* Mg3Pd2Ga9 (Immm), (123) surface: r2SCAN+rVV10 work function Φ 4.3 eV
* CdO (Pm-3m): HSE06 computed VBM–CBM gap 0.0 eV [expt.: CdO (rock-salt, Fm-3m): band gap 0.8 eV (298 K, indirect)]
* Ba2BiNbO6 (01-12) (R-3): band alignment in G0W0 (on r2SCAN's bands) (remark: from the mean of two faces 2.3 eV apart) G0W0 ionization potential 4.38 eV, EA (G0W0) 0.99 eV
* Fe5SiB2 (I4/mcm): r²SCAN net magnetic moment μ 1.4 μ_B/atom [expt.: saturation moment per atom 1.133 μB (tetragonal Cr5B3 type, ceramic, 5 K, SQUID magnetometry)]
* Fe3Co6NiGa2 (P-3m1): r²SCAN rigidity modulus 100 GPa, Young's modulus E 257 GPa
* Ag16BiAl15Te8Se24 (P1): HSEsol computed VBM–CBM gap 1.9 eV
* GaAlTe3 (Cc): HSE06 computed smallest direct band-gap energy Eg,dir 1.83 eV
* columbite-type CaNb2O6: r2SCAN+U, scaled to measurement photoluminescence (PL) emission energy of divalent manganese from r2SCAN with a Hubbard U correction 1.98 eV
* NaNdTi2O6 (Pmc21): r²SCAN average volume per atom 11 Å^3/atom
* Ni5SbSe2 (I4/mmm): r2SCAN+rVV10 average volume per atom 15 Å^3/atom
* Mo5Be2B4 (Cmmm): r²SCAN computed VBM–CBM gap 0.0 eV
* LaNbN2 (R-3m): r²SCAN rigidity modulus 119 GPa, Young's modulus E 301 GPa